[r2SCAN] InGa4AlAs6 (P3m1) (remark: without LO-TO splitting): top optical phonon = 370 cm⁻¹
[PBEsol] Au3Ge (No. 221): lowest optical phonon at the zone centre (negative if imaginary) = 48.55 cm⁻¹
[rVV10] HfTi2S6 (No. 162) (remark: without LO-TO splitting): top optical phonon = 332 cm⁻¹
[rVV10] Hf4S7Te (No. 6): density of states within about 0.4 eV of the Fermi level = 0.164 states/eV per atom, shear modulus (Hill average) = 22.37 GPa, Young's modulus (Hill average) = 55.49 GPa, Poisson's ratio (Hill average) = 0.240
[vdW-DF2] SrSnSeO6 (No. 149): lowest optical phonon at the zone centre (negative if imaginary) = 114.7 cm⁻¹
[HSE06] WO3 (No. 113): lattice constant a = 7.542 Å, lattice constant c = 3.900 Å, density = 6.943 g/cm³, mean distance from W to its 6 nearest neighbours = 1.922 Å [measured: WO3 (monoclinic, P21/c): density = 7.2 g/cm³]
[r2SCAN] ZnAg2SiS4 (Pmn21): volume = 20.8 Å³ per atom
[LAK] TlMgInCl6 (P312) (remark: doubtful: it includes the strain energy of another functional's geometry): energy of formation = -1.73 eV per atom
[r²SCAN+SOC] Mo2BSi (P63/mmc): density of states within about 0.2 eV of the Fermi level = 0.435 states/eV per atom
[HSE06] TiMo5AlAg (No. 25): theoretical band gap = 0.00 eV
[PBEsol] LaZnPO (No. 129): lowest optical phonon at the zone centre (negative if imaginary) = 68.82 cm⁻¹, mean lattice thermal conductivity at 300 K = 8.795 W/(m K), lattice thermal conductivity across the c axis at 300 K = 11.20 W/(m K), lattice thermal conductivity along the c axis at 300 K = 3.976 W/(m K), mean lattice thermal conductivity at 300 K with a single isotope of each element = 8.966 W/(m K)
[PBEsol+D3(BJ)] InGaO3 (No. 36) (remark: doubtful: it relaxed to a cell whose proportions differ from the given one's by over 8%): energy of formation = -1.74 eV per atom
[r2SCAN] zinc blende MgSe, +1.2% shear strain between [001] and [110]: mean distance to the nearest neighbour = 2.568 Å, shortest distance from Se to its first shell of neighbours = 2.568 Å, longest distance from Se to its first shell of neighbours = 2.575 Å
[HSE06] NaTl2TaO4 (Cm) (remark: without LO-TO splitting): top optical phonon = 848 cm⁻¹
[vdW-DF2] TaWRu4 (No. 65): density of states within about 0.2 eV of the Fermi level = 1.091 states/eV per atom
[PBEsol] TeSO6 (R-3), on the lattice of TeSeO6: lowest optical phonon at the zone centre (negative if imaginary) = 182.6 cm⁻¹
[HISS] SrRu2GeAs (No. 107), +2% biaxial strain in the (001) plane: density of states within about 0.2 eV of the Fermi level = 0.334 states/eV per atom, energy relative to the unstrained cell = 12.95 meV/atom, mean in-plane stress, positive in tension = 5.378 GPa
[LDA] YScP (I4/mmm): volume = 19.6 Å³ per atom
[PBE0] hexagonal LiO (No. 194), +4.5% shear strain between [0001] and [11-20]: theoretical band gap = 5.13 eV [measured: unstrained LiO (P63/mmc): optical gap = 3.0 eV (powder, 295 K, UV/Vis diffuse reflectance)]
[PBEsol] AgScGeO4 (No. 82), on the lattice of AgAlGeO4: static permittivity = 8.5
[PET-MAD-S 1.6 (machine-learned potential)] RbLuTe2 (No. 194): energy of formation = -1.59 eV per atom
[HSE06] Mg5Y (No. 65), +2.4% shear strain between [001] and [100] (remark: without LO-TO splitting): top optical phonon = 237 cm⁻¹
[PET-OMat-S (machine-learned potential)] SnPtS2Se2 (No. 44): shear modulus (Hill average) = 23.29 GPa, Young's modulus (Hill average) = 57.77 GPa, Poisson's ratio (Hill average) = 0.240, longitudinal speed of sound in a polycrystal = 3.366 km/s, transverse speed of sound in a polycrystal = 1.968 km/s, elastic Debye temperature = 223.2 K
[PBEsol] In5Ni (No. 123): energy of formation = 0.00 eV per atom
[HSE06] Ni2VPO7 (Cm): lowest optical phonon at the zone centre (negative if imaginary) = 134.1 cm⁻¹
[HSE06] Ba2NaAuO4 (No. 123) (remark: doubtful): mean electron mass = 0.68 electron masses
[MACE-MPA-0 (machine-learned potential)] Sc2AlIn3Se6 (Cm): volume = 25.4 Å³ per atom
[r2SCAN] orthorhombic CsPbBr3 (Pnma): mean electronic relative permittivity = 3.634, long-wavelength refractive index (mean over directions) = 1.906
[SG4] Ba3Lu2O7 (No. 139): volume = 16.5 Å³ per atom
[PBEsol] HfZrGe2O8 (No. 65): bulk modulus = 221 GPa
[LDA] MnCdZnO3 (No. 164), on the lattice of MgCdZnO3: density of states within about 0.4 eV of the Fermi level = 0.265 states/eV per atom, spin polarisation near the Fermi level = 88.78 %, largest spin moment on one atom = 4.316 μB
[LDA] MgHg2ZnTe4 (No. 121): energy of formation = -0.37 eV per atom